Computed values

Task: estimate the r2SCAN+rVV10 result for K2AgAsBr6 [No. 225].
Answer: calculated band gap 0.84 eV

Q: What does HSE give for RbKPdTe2 (rubidium potassium palladium telluride) [No. 44]?
A: The calculated band gap is 1.01 eV.

Q: What does HSE06 with spin-orbit coupling give for Rb2BiH [Cmcm]?
A: The calculated band gap is 0.91 eV.

Task: estimate the r²SCAN result for Li4Ti11B6O12 [P-62m].
Answer: calculated band gap 0.00 eV

Task: estimate the r²SCAN result for the Zr-Ti-Tc compound ZrTiTc [No. 107].
Answer: calculated band gap 0.00 eV

Q: What does HSE give for AuHS [No. 12]?
A: The calculated band gap is 1.97 eV.

Q: What does r²SCAN give for V3IrB4 (vanadium iridium boride) [No. 119]?
A: The calculated band gap is 0.00 eV.

Q: What does G0W0 with spin-orbit coupling give for Na2SnTeO6 [No. 14]?
A: The calculated band gap is 3.67 eV.

Task: estimate the HSE result for Na2Nb2TeS3 [No. 160].
Answer: calculated band gap 0.79 eV

Task: estimate the HSE result for Br4Cl3F [No. 38].
Answer: calculated band gap 2.80 eV

Task: estimate the r²SCAN result for HfZr2CdB4 (hafnium zirconium cadmium boride) [No. 187].
Answer: calculated band gap 0.00 eV

Q: What does r²SCAN give for ThBe13 [Fm-3c]?
A: The calculated band gap is 0.00 eV.
Measurements on it find a band gap of 0 eV (a metal, no gap).

Q: What does HSE give for strontium metaplumbate (SrPbO3) [No. 63]?
A: The calculated band gap is 2.19 eV.
Experiment gives SrPbO3 (Pnma) a band gap of 1.76 eV (optical).

Task: estimate the DD-RSH-CAM with spin-orbit coupling result for CsAgCdS2 (cesium silver cadmium sulfide) [No. 67].
Answer: calculated band gap 3.74 eV
Experiment gives CsAgCdS2 (alloy, I4/mmm) a band gap of 2.42 eV (diffuse reflectance).

Q: What does HSE give for Sm2Bi2Si3O12 [No. 199] (remark: 4f levels left out)?
A: The calculated band gap is 5.70 eV.

Q: What does HSE give for ScFe2P (scandium iron phosphide) [No. 225]?
A: The calculated band gap is 1.36 eV.

Task: estimate the HSE06+D3 result for tin(II) sulfide (SnS) [No. 62].
Answer: calculated band gap 0.93 eV
As measured, SnS (Pnma) has a band gap of 1.16 eV (orthorhombic (GeS-type, Pnma), single crystal, 20 K, x-polarised optical absorption).

Task: estimate the DD-r2SCANH with spin-orbit coupling result for Sr2LaAlO5 (strontium lanthanum aluminum oxide) [No. 46].
Answer: calculated band gap 6.76 eV

Q: What does HSE give for KCuP2Se5 [No. 14]?
A: The calculated band gap is 2.32 eV.

Task: estimate the r2SCAN+D4 result for antimony(III) oxychloride (SbOCl) [No. 11].
Answer: calculated band gap 2.64 eV

Task: estimate the HSE result for Pd2TeI2 [No. 141].
Answer: calculated band gap 1.11 eV

Task: estimate the r²SCAN result for rubidium metazirconate (Rb2ZrO3) [No. 36].
Answer: calculated band gap 4.27 eV

Task: estimate the r²SCAN result for osarsite (OsAsS) [P21/c].
Answer: calculated band gap 1.27 eV
As measured, OsAsS (P21/c) has an optical gap of 1.3 eV (298 K, approximate value, diffuse reflectance).

Q: What does HSE give for indium(II) telluride (InTe) [No. 166]?
A: The calculated band gap is 1.00 eV.
Experiment gives InTe (tetragonal TlSe-type, I4/mcm) a band gap of 0.4 eV (77 K, scanning tunnelling spectroscopy).

Q: What does HSE give for Ag2HgAl2Se5 (silver mercury aluminum selenide) [No. 8]?
A: The calculated band gap is 0.99 eV.

Task: estimate the r2SCAN+rVV10 result for CaAuAs [F-43m].
Answer: calculated band gap 0.00 eV

Q: What does r2SCAN+rVV10 give for Ba2Al2GeSi [No. 187]?
A: The calculated band gap is 0.00 eV.

Q: What does r²SCAN give for strontium disulfide (SrS2) [No. 140]?
A: The calculated band gap is 1.67 eV.
As measured, SrS2 (C2/c) has a band gap of 2.47 eV (nanostructure, diffuse reflectance).

Task: estimate the HSE result for Li3BrF6 [Cm].
Answer: calculated band gap 5.30 eV

Q: What does HSE give for NaSe [P63/mmc]?
A: The calculated band gap is 1.41 eV.

Q: What does r2SCAN+U give for Li5CrF7 (lithium chromium fluoride) [No. 1]?
A: The calculated band gap is 2.45 eV.

Q: What does HSE give for NaTlS (sodium thallium sulfide) [No. 129]?
A: The calculated band gap is 1.90 eV.